First-principles data

1. Ge3Si7 in Cm, -2.4% uniaxial strain along [010], other dimensions held: HSE06@PBE calculated E$_{g}$ (direct) 1.109 eV
2. NiSi2 in Fm-3m, +3% biaxial strain in the (110) plane, other dimensions held: GFN1-xTB (tight binding) energy difference ΔE with respect to the unstrained lattice 15.86 meV/atom, average of the two in-plane principal stresses (tension taken as positive) 5.079 GPa
3. KAgO in R3m, #160: PBE DOS near E$_{F}$ (about ±0.4 eV) 0.315 states/eV per atom
4. LiInO$_{2}$ in R-3m, #166: PBEsol lattice parameter a 3.176 angstrom, lattice parameter c 14.96 angstrom, mass density 5.865 g/cm^3, average nearest-neighbour interatomic distance 2.206 angstrom
5. rhombohedral BiAlO$_{3}$, +1.2% strain applied along the [0001] axis: PET-MAD-S 1.6 (machine-learned potential) energy difference ΔE with respect to the unstrained lattice 1.136 meV/atom, uniaxial tensile stress (negative in compression) 2.731 GPa
6. PbTiCl$_{6}$ in R3, #146: PET-OMat-S+D3(BJ) (machine-learned potential) lowest zone-center optical phonon frequency (negative if imaginary) 37.85 cm^-1
7. HfCoPtSi2 in I-4m2: PBE ΔE$_{f}$ -0.74 eV atom⁻¹
8. CdZnO$_{2}$ in R3m, #160, +3% isotropic strain within the (10-10) plane: PBE lattice parameter c 17.69 angstrom, mass density 5.889 g/cm^3, average nearest-neighbour interatomic distance 2.056 angstrom, minimum first-shell distance around Zn 1.985 angstrom, d$_{max}$ from Zn to its first coordination shell 2.090 angstrom, out-of-plane strain normal to (10-10) -3.617 %
9. AgAlCl$_{2}$Br$_{2}$ in Cm, #8: PET-OMAD-S+D3(BJ) (machine-learned potential) V/N 22.8 Å3/atom
10. LiGaTe2 in R3m: PBE lowest zone-center optical phonon frequency (negative if imaginary) 37.55 cm^-1
11. AsSI in Pnma, #62, -1% isotropic strain within the (001) plane: rev-vdW-DF2 energy difference ΔE with respect to the unstrained lattice 0.931 meV/atom, average of the two in-plane principal stresses (tension taken as positive) -0.523 GPa
12. rock-salt TiN in Fm-3m, +3% biaxial strain in the (110) plane: LAK DOS near E$_{F}$ (about ±0.2 eV) 0.452 states/eV per atom, avg. Fermi velocity v$_{F}$ 6.653 10⁵ m/s, energy difference ΔE with respect to the unstrained lattice 32.66 meV/atom, average of the two in-plane principal stresses (tension taken as positive) 16.24 GPa
13. orthorhombic GeS in Pnma, +1% uniaxial strain along [001]: rev-vdW-DF2 lattice parameter a 10.56 angstrom, b-axis length 3.670 angstrom, lattice parameter c 4.319 angstrom, mass density 4.155 g/cm^3, average nearest-neighbour interatomic distance 2.463 angstrom, minimum first-shell distance around Ge 2.463 angstrom [measured: GeS (Pnma): a = 10.47, b = 3.641, c = 4.297 Å (diffraction, on the paper's own axes); unstrained GeS (orthorhombic, Pnma): density 4.24 g/cm³]
14. Li in Im-3m, #229, initial space group I-43d: PBE+D3(BJ) (remark: doubtful: it includes the strain energy of another functional's geometry) E − E$_{fcc}$ 7.14 meV/atom
15. CrMnTe$_{2}$ in P-3m1, #164: PBEsol magnetic moment 1.76 μB per atom
16. As$_{2}$P$_{5}$Br$_{3}$ in Cm, #8: PET-OMat-S (machine-learned potential) (remark: doubtful: it includes the strain energy of another functional's geometry) ΔE$_{f}$ -0.04 eV atom⁻¹
17. HfSSe in R3m: PBE V/N 24.9 Å3/atom
18. ZrN in P63/mmc, -1.5% biaxial strain in the (11-20) plane, other dimensions held: PBEsol (remark: without LO-TO splitting) highest Γ-point phonon frequency 677 cm^-1
19. MgCd$_{4}$Se$_{5}$ in I-4m2, #119, +2% strain applied along the [110] axis: PET-OMAD-S (machine-learned potential) energy difference ΔE with respect to the unstrained lattice 0.845 meV/atom, uniaxial tensile stress (negative in compression) 0.501 GPa
20. HfSe$_{2}$, two-dimensional structure: HSE06 calculated E$_{g}$ (direct) 2.295 eV
21. FePd in Pm-3m, #221: PBEsol (remark: not the ground state) mass density 9.992 g/cm^3, average nearest-neighbour interatomic distance 2.597 angstrom, lattice parameter a 2.999 angstrom, minimum Pd–neighbor distance d$_{min}$ 2.597 angstrom
22. Ag$_{11}$CuSn$_{4}$ in Amm2, #38, +2.4% isotropic strain within the (001) plane: PBEsol V/N 18.4 Å3/atom
23. SnFe$_{2}$F$_{6}$ in P4$_{2}$/mnm, #136: r²SCAN magnetic moment 0.00 μB per atom
24. La4B2N5 in C2/m, +1.6% uniaxial strain along [100]: PBEsol V/N 14.7 Å3/atom